Computed values

ordered In0.625Al0.375P0.875As0.125 in Cm, monoclinic; GFN1-xTB (tight binding); V/N 24 Å³/atom
demicheleite-(Cl) (BiSCl), +3% [010] uniaxial strain; PBE+D3(BJ); ΔE vs. the undeformed cell 3.451 meV per atom; stress along the uniaxial loading direction (positive for tension) 1.504 GPa
LiLaCdP2 in Pmmm; PBEsol (remark: without LO-TO splitting); top zone-centre optical mode 376 cm⁻¹
orthorhombic tridymite (SiO2) in C2221, orthorhombic; PBE (remark: without LO-TO splitting); top zone-centre optical mode 1221 cm⁻¹; vs experimental value: SiO2 (rutile (stishovite), P42/mnm): highest zone-centre phonon = 967 cm⁻¹ (Raman scattering)